In experiments on bulk AgInS2 (chalcopyrite, I-42d), the band gap is 1.9 eV (298 K, low-temperature form). We ran HSE06@PBE on the (110) surface plane of chalcopyrite AgInS2 (film 4.2 angstroms in thickness) and found that its theoretical electronic band gap is 2.98 eV.

In experiments on bulk ZnGeN2 (Pna21), the band gap is 3.4 eV (photoluminescence). We ran GGA-PBE on the (11-20) surface of ZnGeN2 in R3m (8.1 Å film) and found that its theoretical electronic band gap is 0.36 eV.

In the lab, W0.5Mo0.5Se2 (monolayer, P63/mmc) shows an optical gap of 1.57 eV (monolayer, 300 K, photoluminescence). When a two-dimensional structure of monoclinic ordered W0.5Mo0.5Se2 in C2/m, no. 12 (2-layer) is calculated with PBE+D3(BJ), the theoretical electronic band gap is 1.15 eV.

In experiments on Al0.5In0.5N (alloy, wurtzite, P63mc), the optical gap is 2.56 eV (film, sputtered on sapphire, degenerate n-type 10^20-10^21 cm-3, Burstein-Moss shifted). We ran PBE0 on monoclinic ordered Al0.5In0.5N in Cm, no. 8 and found that its theoretical electronic band gap is 2.90 eV.

When the (11-20) surface plane of rhombohedral YAgF4 in R-3m, no. 166 (film 6.0 angstroms in thickness) is calculated with GGA-PBE, the theoretical electronic band gap is 2.56 eV.

When Be2PI in R3m is calculated with HSE, the theoretical electronic band gap is 1.90 eV.

We ran HSE06@PBE on a thin film exposing the (101) face of PtS (thickness of about 9 Å, with substitution of the outermost S by Se) and found that its theoretical electronic band gap is 0.94 eV.

We ran HSE03 on orthorhombic K2PbO3 in Cmcm, no. 63 and found that its theoretical electronic band gap is 2.40 eV.

We ran AM05 on the (110) surface plane of tetragonal YScN2 in P4/mmm, no. 123 (film 11.7 angstroms in thickness) and found that its theoretical electronic band gap is 0.00 eV.

When the (11-20) surface plane of rhombohedral Be3CdS3Se in R3m, no. 160 (film 3.6 angstroms in thickness) is calculated with GGA-PBEsol, the theoretical electronic band gap is 3.25 eV.

When rhombohedral Pt4Al3Ge in R3, no. 146 is calculated with r²SCAN, the theoretical electronic band gap is 0.00 eV.

When the (001) surface plane of monoclinic ordered Ge0.5Si0.5O2 in P2/c, no. 13 (film 9.3 angstroms in thickness) is calculated with r²SCAN, the theoretical electronic band gap is 3.80 eV.

We ran HSE06@PBE on a two-dimensional structure of monoclinic ordered Al0.5In0.25Ga0.25Te0.25Se0.75 in Cm, no. 8 (2-layer) and found that its theoretical electronic band gap is 2.13 eV.

We ran LDA on trigonal ZrSn3Se8 in P-3m1, no. 164 (remark: doubtful: the gap is so narrow that the bands may be crossed or inverted) and found that its theoretical electronic band gap is 0.07 eV.

In experiments on InGaO3 (β-Ga2O3 type, C2/m), the band gap is 3.3 eV (approximate). We ran HSE06@PBE on orthorhombic InGaO3 in Pna21, no. 33 and found that its theoretical electronic band gap is 2.89 eV.

Measurements on Mn3Ga (tetragonal DO22, I4/mmm) find a band gap of 0 eV (a metal, no gap). When cubic Mn3Ga in Fm-3m, no. 225 is calculated with GGA-PBEsol (remark: not the ground state), the theoretical electronic band gap is 0.00 eV.